{"compound": "Na₂Zn₂SiSe", "space_group": "P4mm", "system": "under biaxial strain of -3% in the (001) plane", "method": "DFT (PBEsol)", "computed band gap [eV]": 0.00}
{"compound": "ordered Zn₀.₅Hg₀.₅Br₂", "system": "free-standing 2D crystal", "method": "HSE06@PBE", "computed band gap [eV]": 3.20}
{"compound": "ordered WS₀.₅Se₁.₅", "space_group": "C2/m", "method": "HSE06@PBE", "computed band gap [eV]": 1.36}
{"compound": "anatase TiO2", "space_group": "I41/amd", "method": "DFT (PBEsol)", "computed band gap [eV]": 2.08, "measured": "band gap 3.2 eV (anatase)"}
{"compound": "ZnTiH6", "space_group": "R-3m", "system": "at 20 GPa", "method": "DFT (PBE)", "computed band gap [eV]": 0.00}
{"compound": "Ba₃WO₆", "space_group": "R3̄", "method": "PBE0@PBE", "computed band gap [eV]": 5.44}
{"compound": "2H delafossite CuAlO₂", "system": "under biaxial strain of +1.2% in the (0001) plane", "method": "PBE0", "computed band gap [eV]": 4.26}
{"compound": "InAl4N5", "space_group": "R-3m", "system": "-2.25% biaxial strain in the (0001) plane, other dimensions held", "method": "mBJ", "computed band gap [eV]": 4.24, "measured": "Al0.8In0.2N (alloy, P63mc): band gap 4.44 eV (film, in the basal plane, 300 K, spectroscopic ellipsometry)"}
{"compound": "AgMgHBr₂", "space_group": "Pmmm", "method": "GW (G0W0@PBE)", "computed band gap [eV]": 3.59}
{"compound": "ZrPbSi₂O₈", "space_group": "Pmmm", "system": "at 7.5 GPa", "method": "DFT (PBE)", "computed band gap [eV]": 0.49}
{"compound": "Na₂ClF", "space_group": "P4/mmm", "method": "GW (G0W0@PBE)", "computed band gap [eV]": 8.73}
{"compound": "ordered Mg₀.₅Zn₀.₅SiN₂", "space_group": "Pc", "system": "sheared by +1.8% between the [010] and [001] axes", "method": "HSE06@PBE", "computed band gap [eV]": 4.77}
{"compound": "Mn₂Co₂N", "space_group": "Cmmm", "system": "sheared by +4.5% between the [010] and [100] axes", "method": "DFT (PBE)", "computed band gap [eV]": 0.00}
{"compound": "Na2O", "space_group": "Pn-3m", "method": "LDA+U", "computed band gap [eV]": 0.67}
{"compound": "Hf4Zr2C3N3", "space_group": "Cm", "system": "-2.4% biaxial strain in the (010) plane", "method": "DFT (PBE)", "computed band gap [eV]": 0.00}
{"compound": "Ca₂SnPbO₆", "space_group": "Fm3̄m", "system": "in the unit cell of Sr₂SnPbO₆", "method": "WC", "computed band gap [eV]": 0.00}